Mg2BaAs2 in I4/mmm, tetragonal, (100) slab, 17.2 Å film; LAK; computed min. direct gap 0.754 eV
BeZn4S5 in R3m, (11-20) surface, 5.6 Å film; HSE06; computed min. direct gap 3.736 eV
ordered Mg0.25Zn0.75O in Cmcm, orthorhombic, (010) slab, 7.8 Å film; HSE06; computed min. direct gap 0.878 eV [experimental value: Mg0.25Zn0.75O (alloy, wurtzite, P63mc): band gap = 3.8 eV (film, 300 K, optical absorption)]
Rb2GeBr2I2 in I4/mmm, (001) surface, 9.1 Å film; HSE06; computed min. direct gap 1.754 eV
AlSrSiH, (11-20)-oriented film, about 8 Å thick; rev-vdW-DF2; computed min. direct gap 0.853 eV
YbH2O2Cl in P2_1/m, monoclinic, (010) slab, 5.3 Å film; r²SCAN (remark: 4f levels left out); computed min. direct gap 4.923 eV
Al2O3 in P2_1/c, monoclinic, (010) slab, 18.0 Å film; HSE06; computed min. direct gap 4.908 eV [experimental value: bulk Al2O3 (R-3c): band gap = 8.8 eV]
InGa3BP5 in R3m, (11-20) surface, 7.6 Å film; HSE06; computed min. direct gap 1.918 eV
SnS in Cmc2_1, orthorhombic, 2D sheet, 3 layers; LDA; computed min. direct gap 1.250 eV [experimental value: bulk SnS (orthorhombic, Pnma): smallest direct gap = 1.3 eV]
Bi2STeI2 in Pm, monoclinic, 2D sheet, 3 layers; HSE06+D3; computed min. direct gap 1.557 eV
SrSnS2 in Cm; HSE06; computed min. direct gap 0.868 eV
AuRbCsCl in R3m, rhombohedral, (11-20) slab, 9.6 Å film; r2SCAN+D3(BJ); computed min. direct gap 3.189 eV
α-OsP4; HISS; computed min. direct gap 2.111 eV [experimental value: OsP4 (h, triclinic, P-1): band gap = 0.6 eV (powder, 450 to 500 K, thermal gap, twice the resistivity activation energy, resistivity vs temperature)]
InLiSi2O6 in C2/c, monoclinic; HSE06; computed min. direct gap 5.818 eV
BeZnTe2, (010) film, about 8 Å thick ({11-20} on the underlying hexagonal axes), with S for the outermost Te; HISS; computed min. direct gap 3.753 eV
AlB2P2As in C2, monoclinic; r2SCAN+SOC; computed min. direct gap 0.908 eV